Calculated properties

Q: What does r2SCAN give for scheelite-type YVO4 (space group I41/a)?
A: The bulk modulus K is 155 GPa.
As measured, YVO4 (I41/a) has a bulk modulus of 138 GPa (powder, high-pressure XRD).

Q: What does SOGGA give for the (10-10) surface of CaAg2In (space group P63/mmc) (12.3 Å film)?
A: The mean density of states in a window of roughly ±0.2 eV centred on EF is 0.483 states/eV per atom.

Q: What does HSE06 give for a (11-20) film of CuIrS2 (about 14 Å thick (on the ordered crystal's own axes))?
A: The computed electronic band gap is 1.11 eV.

Task: estimate the HSE06 result for a neutral Hf-on-Mo antisite in Hf2MoN3 (space group P-6m2) (48-atom cell).
Answer: mean density of states in a window of roughly ±0.4 eV centred on EF 0.374 states/eV per atom

Task: estimate the LDA result for Ag1 Au1 S4 Sn1 Sr1 (space group C2).
Answer: hole effective mass mh* harmonically averaged over directions 0.445 m_e

Q: What does MACE-MPA-0 (machine-learned potential) give for Br2 Cs4 O1 (space group I4/mmm)?
A: The elastic stiffness coefficient c11 is 27.67 GPa, the elastic stiffness coefficient c12 is 3.75 GPa, the elastic stiffness coefficient c13 is 3.97 GPa, the elastic stiffness coefficient c33 is 16.67 GPa, the elastic stiffness coefficient c44 is -0.17 GPa and the highest zone-center phonon frequency of the computed cell is 189.2 cm^-1.

Task: estimate the SevenNet-0 (machine-learned potential) result for a (001)-oriented surface of Ir2 Rh1 (space group I4/mmm) (11.4 Å thick).
Answer: γ_surf 2.18 J/m²

Task: estimate the MGGAC result for a (010)-oriented surface of Pb3 S2 Se1 (space group P2₁/m) (8.4 Å thick).
Answer: valence band maximum below the vacuum level 5.05 eV